Simulation summary

Crystal & Symmetry & System & experiment & Method & Remark & Cell volume per atom [Å3/atom] \\
\hline
AgRa$_{2}$ReO$_{6}$ & Fm$\bar{3}$m & - & - & MS-PBEl & - & 16.0 \\
ordered GeSe$_{0.5}$Te$_{0.5}$ & Cm & (001) biaxial strain, ε = +3% & - & GGA-PBEsol & - & 24.9 \\
RuPt$_{3}$Al$_{4}$ & P4/mmm & - & - & TM & - & 13.9 \\
BaNiPb3 & I4mm & - & - & GGA-PBEsol & - & 27.3 \\
CoAsS & P2$_{1}$/c & - & CoAsS (Pca21): volume = 14.51 Å³/atom (diffraction) & r²SCAN & - & 14.7 \\
Cu2SiSe3 & Cm & Cm order with 50% unlike pairs & - & r²SCAN & - & 20.9 \\
Lu$_{2}$Cu$_{2}$SrPbSe$_{6}$ & Amm2 & - & - & r2SCAN+rVV10 & - & 23.2 \\
Ti6NbAl5 & P2/m & - & - & r²SCAN & - & 16.3 \\
PtCo$_{5}$Al$_{6}$ & Cmmm & - & - & HSE & doubtful & 12.4 \\
Ca$_{2}$PdIr$_{3}$Ge$_{2}$P$_{2}$ & C2 & - & - & PET-OMat-S (machine-learned potential) & - & 17.5 \\
FePd$_{2}$Ni$_{5}$ & I4/mmm & pressurized to 1.5 GPa & - & GGA-PBEsol & - & 11.5 \\
Cr$_{4}$Zn$_{2}$CS & P$\bar{3}$m1 & - & - & HSE & not the ground state; doubtful: the cell isn't fully relaxed & 13.9 \\
CoNiSi2 & P21 & +1.2% biaxial strain in the (010) plane & - & GGA-PBEsol & - & 10.9 \\
1T-TiSe$_{2}$ & - & at 4 GPa, starting from the octahedral 1T phase & TiSe2 (P-3m1) at ambient pressure: volume = 21.60 Å³/atom (diffraction) & r2SCAN+D3(BJ) & - & 20.0 \\
Cs$_{2}$GaH$_{4}$F & P4/mmm & - & - & SevenNet-0 (machine-learned potential) & - & 21.9 \\
LiCa$_{2}$AgCl$_{6}$ & R3 & pressurized to 1 GPa & - & PET-OMat-S (machine-learned potential) & - & 24.4 \\
Hf$_{3}$Zr$_{2}$VN$_{6}$ & P3m1 & (0001) biaxial strain, ε = +2% & - & GGA-PBEsol & - & 11.4 \\
Zn3Sn4GeO8 & Pm & at 3 GPa & - & rev-vdW-DF2 & - & 15.2 \\
PuRhGa & P-62m & - & - & GGA-PBEsol & not the ground state & 18.2 \\
CCrMo & P3m1 & - & - & GGA-PBEsol & - & 11.0 \\
Y2ZrP3 & P-3m1 & - & - & r²SCAN & - & 21.2 \\
C$_{8}$H$_{8}$ClNO$_{6}$ & P$\bar{1}$ & pressurized to 4 GPa & C8H8ClNO6 (P-1) at ambient pressure: volume = 10.37 Å³/atom (223 K, diffraction) & rVV10 & - & 8.5 \\
Ta$_{2}$Mo$_{4}$C$_{3}$ & C2/m & C2/m-ordered, unlike-pair fraction 44% & - & PET-OMat-S (machine-learned potential) & - & 13.1 \\
Y$_{6}$Si$_{2}$PTe$_{3}$ & C2/m & (001) biaxial strain, ε = +1% & - & GGA-PBEsol & - & 26.1 \\
AgPd$_{5}$Cd$_{2}$ & I4/mmm & - & - & GGA-PBEsol & - & 15.7 \\
TiPtSi$_{2}$ & Pmmm & -1% uniaxial strain parallel to [010] & - & r²SCAN & - & 14.2 \\
WFe$_{2}$Ni & P4/mmm & (001) biaxial strain, ε = -0.8% & - & LDA & doubtful & 11.0 \\
Ge$_{3}$Si$_{4}$C$_{3}$ & Cm & (100) biaxial strain, ε = +1% & - & GFN1-xTB (tight binding) & - & 15.7 \\
W$_{2}$ZnC & R$\bar{3}$m & - & - & HSEsol+SOC & - & 12.8 \\
Cu7S5SeTe & R3m & - & - & PET-MAD-S 1.6 (machine-learned potential) & - & 18.6 \\
Al4InGaN2 & P-6m2 & - & - & HSE & - & 13.6 \\
MoO$_{3}$ & Cmcm & (100) biaxial strain, ε = -0.8% & unstrained MoO3 (Pnma): volume = 12.69 Å³/atom (diffraction) & rev-vdW-DF2 & - & 12.5 \\